CaPd2As2 (I4/mmm, No. 139), (100)-oriented surface, 8.6 Å film by DFT (LDA) -> work function φ 4.18 eV
TiC (R-3m, No. 166), C_i^{0} defect, under +3% of biaxial strain in the (111) plane, 32-atom cell, C-rich by optB86b-vdW (remark: doubtful: it includes the strain energy of another functional's geometry) -> defect formation energy 2.78 eV
Ga2PSb, (11-20) film, about 8 Å thick by DFT (PBE) -> E_vac − E_CBM 3.87 eV
AlBP2 (R3m, No. 160), V_Al^{0} defect, 28-atom cell, from the pure elements by MACE-MPA-0 (machine-learned potential) -> defect formation energy 1.17 eV
TlVC2 (R3m, No. 160), (11-20)-oriented surface, 3.5 Å film by DFT (PBE) -> ionization energy 4.07 eV
SnPtS2Se2 (C2/m, No. 12) by r2SCAN+rVV10 -> theoretical smallest valence-to-conduction band gap at the same k-point 1.089 eV
β-brass (CuZn), (110)-oriented surface, 12.5 Å film by r2SCAN+D3(BJ) (remark: doubtful) -> density of states N(E) averaged over approximately E_F ± 0.2 eV 0.319 states/eV per atom
GeBiSbSe4, sheet by hybrid DFT (HSE06) (remark: doubtful) -> E_vac − E_CBM 4.66 eV
HgZnS2 (P3m1, No. 156), V_Hg^{0} defect, 36-atom cell, from the pure elements by PET-OMAD-S (machine-learned potential) -> defect formation energy 2.28 eV
Na2AgAl3O6 (C2/m) by PBE0 -> theoretical band gap 4.62 eV
Mo2SBr2 (Cmcm, No. 63), O_i^{0} defect, 30-atom cell by rVV10 -> theoretical maximum gap around the Fermi energy 0.572 eV, theoretical highest occupied to lowest unoccupied eigenvalue gap 0.572 eV [expt.: undoped Mo2SBr2 (Cmcm): band gap = 1.64 eV (292 K, scanning tunnelling spectroscopy)]
Si2CGe (P3m1, No. 156), Ge_Si^{0} defect (3-fold site), 36-atom cell by DFT (PBE) -> average outward displacement of the defect's nearest neighbors 0.389 Å, maximum host-atom displacement Δr_max 0.390 Å
PdSeS (P213, No. 198) by PET-OMAD-S (machine-learned potential) -> K_0 95 GPa
ZrVWC2 (R3m, No. 160), (11-20)-oriented surface, 7.7 Å film by DFT (r2SCAN) -> work function φ 3.47 eV
ZrVP (Pnma, No. 62), (001)-oriented surface, 7.8 Å film by DFT (PBEsol) -> work function φ 3.90 eV
Au4PbBi (F-43m, No. 216), V_Pb^{0} defect, 24-atom cell by DFT (PBE) -> density of states N(E) averaged over approximately E_F ± 0.4 eV 0.379 states/eV per atom
In2GaP3 (P3m1, No. 156), (11-20)-oriented surface, 8.1 Å film by DFT (PBEsol) -> theoretical smallest valence-to-conduction band gap at the same k-point 1.458 eV
Mg3Cd (P63/mmc, No. 194), (10-10)-oriented surface, 10.9 Å film by DFT (PBE) -> density of states N(E) averaged over approximately E_F ± 0.2 eV 0.347 states/eV per atom
TiVSi4 (F222), (110) surface, 4.1 Å film by PET-MAD-S 1.6 (machine-learned potential) -> surface energy per unit area 2.00 J m-2
ZrGe2Si3N8 (Pm) by DFT (PBEsol) -> ⟨ε_∞⟩ 5.264, directionally averaged long-wavelength refractive index 2.294
In3GaAs4 (P3m1, No. 156) by DFT (PBEsol) -> volumetric mass density 5.513 g/cm3, average nearest-neighbour interatomic distance 2.567 Å, cell length a 4.224 Å, cell parameter along the c axis 13.92 Å, average distance from In to its 4 nearest neighbors 2.618 Å, average distance from Ga to its 4 nearest neighbors 2.527 Å
Mg3CdO4 (Pm-3m, No. 221) by DFT (PBEsol) -> modulus of rigidity (Hill average) 90.05 GPa, isotropic Young's modulus in the Voigt–Reuss–Hill (VRH) scheme 226.2 GPa, energy of mixing ΔE_mix (reference states: MgO and CdO, both in space group Fm-3m) 125.9 meV/atom, Poisson's ratio (Voigt–Reuss–Hill average) 0.256, aggregate compressional wave velocity V_P 7.506 km s⁻¹, polycrystalline transverse sound velocity 4.298 km s⁻¹
AlOCl (Pmmn), sheet, 3 layers by r2SCAN+D3(BJ) -> theoretical smallest valence-to-conduction band gap at the same k-point 7.067 eV
MgCdZnO3 (Imm2, No. 44), H_i^{0} defect, 30-atom cell, from the pure elements by DFT (PBE) (remark: doubtful: it includes the strain energy of another functional's geometry) -> defect formation energy 0.55 eV